Computed values

DFT-LDA gives tetragonal WNi2 in I4/mmm a formation energy of -0.1 eV/atom.

r²SCAN-L predicts that orthorhombic LiSnNO in Pmmn has an average electron effective mass of 0.26 m_e.

GGA-PBEsol gives orthorhombic TiAu3 in Pmmn a volume of 17 Å³/atom.

GGA-PBEsol gives DyAgCu4 in F-43m a D(E) averaged from about 0.2 eV below to about 0.2 eV above EF of 1.446 states/eV per atom, a near-EF spin polarization of -60.91 % and a maximum local spin moment of 4.766 Bohr magnetons.

GGA-PBEsol predicts that monoclinic Co4Ag3Al in Cm has a mean distance between the silver site and the 12 closest atoms of 2.775 Å.

GGA-PBEsol predicts that orthorhombic MgSc3C in Cmmm has a formation energy of -0.3 eV/atom.

MACE-MPA-0 (machine-learned potential) predicts that rhombohedral NbSi4C5 in R3m has a volume of 11 Å³/atom.

v2-sregTM predicts that rhombohedral AgCSe3 in R-3c has a D(E) averaged from about 0.2 eV below to about 0.2 eV above EF of 0.424 states/eV per atom.

PET-OMat-S (machine-learned potential) gives trigonal LiCrTe2 in P-3m1 a softest optical mode frequency at q = 0 (negative if unstable) of 115.1 cm⁻¹.

GGA-PBEsol predicts that Nb2Ge in I4/mmm (remark: without LO-TO splitting) has a highest optical phonon frequency at Γ of 216 cm⁻¹.

HSE gives cubic Li3BiO4 in I-43m a calculated band gap of 2.9 eV.

SevenNet-l3i5 (machine-learned potential) predicts that trigonal InAl5As3P3 in P3m1 has a volume of 23 Å³/atom.

GGA-PBEsol predicts that monoclinic Na6Si2O7 in P2/c (+1% isotropic strain within the (001) plane) has an average electron effective mass of 0.46 m_e.

LAK gives tetragonal HgMnSeTe in P-4m2 (remark: not the ground state) a net magnetization of 1.2 μ_B/atom.

DFT-LDA predicts that MnP-type MoAs in Pnma (+4.5% [001]/[010] shear strain) has a D(E) averaged from about 0.2 eV below to about 0.2 eV above EF of 0.609 states/eV per atom.

r²SCAN gives orthorhombic TiAg6Al5 in Cmmm ((001) biaxial strain, ε∥ = +1.5%, ε⊥ = 0) a D(E) averaged from about 0.4 eV below to about 0.4 eV above EF of 0.414 states/eV per atom, an E_strained − E_unstrained of 5.202 meV/atom and an average in-plane normal stress (+ tensile, − compressive) of 3.269 GPa.

rev-vdW-DF2 predicts that monoclinic PtPdSe3S in Cm (remark: doubtful: it relaxed to a cell whose proportions differ from the given one's by over 8%) has a D(E) averaged from about 0.4 eV below to about 0.4 eV above EF of 0.251 states/eV per atom.

HSE gives monoclinic KAuCdS2 in P2/c (uniaxial strain ∥ [100]: -0.5%) a lattice parameter a of 6.948 Å, a unit-cell edge length b of 5.589 Å, a c of 7.168 Å, a mass density of 5.074 g/cm³, a mean nearest-neighbour (NN) spacing of 2.552 Å and a shortest S–neighbor distance in the first coordination shell of 2.309 Å.

GGA-PBEsol predicts that Y2CoAgO6 in R-3 has a formation energy of -2.1 eV/atom.

TASK gives trigonal Nb2Ti3Cu4 in P-3m1 (in the Nb2Ti3Mo4 lattice) a calculated band gap of 0.0 eV.

HSE predicts that Zn2SiO4 in I-42d (at 2.5 GPa) has a ΔV/V0 of -1.505 %.

PBEsol0 predicts that C4Cl3CoO4Si in R3 (at 4.5 GPa) has a calculated smallest valence-to-conduction band gap at the same k-point of 6.009 eV.

HSE06+D3 predicts that triclinic C4H10N4O2 in P-1 (at a pressure of 1 GPa) has a lattice parameter a of 4.989 Å, a mass density of 1.558 g/cm³, a mean nearest-neighbour (NN) spacing of 1.086 Å, a shortest N–neighbor distance in the first coordination shell of 1.007 Å, a longest N bond length in the first coordination shell of 1.020 Å and a ΔV/V0 of -6.218 %. Experimentally, C4H10N4O2 (P-1) has a = 5.112, b = 7.944, c = 9.247 Å (295 K, X-ray diffraction, on the paper's own axes).

vdW-DF-C09 gives rhombohedral Pd3NiSn2Sb6 in R-3 (+0.5% isotropic strain within the (10-10) plane) a calculated band gap of 0.0 eV.

GGA-PBEsol gives monoclinic Ga5BN5P in Cm a volume of 12 Å³/atom.

r²SCAN+rVV10 gives trigonal Zr2MoSn2Se10 in P3m1 a D(E) averaged from about 0.4 eV below to about 0.4 eV above EF of 0.236 states/eV per atom.

HSE06+D3 predicts that monoclinic B2Br3I3 in Pm (at a pressure of 8 GPa) has a calculated band gap of 2.9 eV.

HSE gives Ba3ZrTi2O9 in Pmm2 (at 3 GPa) a calculated smallest valence-to-conduction band gap at the same k-point of 3.963 eV.

MN12-SX gives CB4Cl6O in R3m (at 2 GPa) a calculated smallest valence-to-conduction band gap at the same k-point of 5.447 eV.

PET-OMat-S (machine-learned potential) gives tetragonal MoWIr4Al2 in P4/mmm a C44 of 179.7 GPa, an isotropic Poisson ratio (VRH) of 0.256, a longitudinal wave velocity of the polycrystalline aggregate of 5.454 km s⁻¹, a polycrystalline transverse sound velocity of 3.123 km s⁻¹ and a Debye temperature from elastic constants of 424.6 K.

N12 gives monoclinic PtAuIn3 in P2/m a D(E) averaged from about 0.2 eV below to about 0.2 eV above EF of 0.311 states/eV per atom.

r²SCAN+rVV10 predicts that monoclinic TaPtS2Se2 in P2/m (at a pressure of 8 GPa) has a D(E) averaged from about 0.2 eV below to about 0.2 eV above EF of 0.550 states/eV per atom.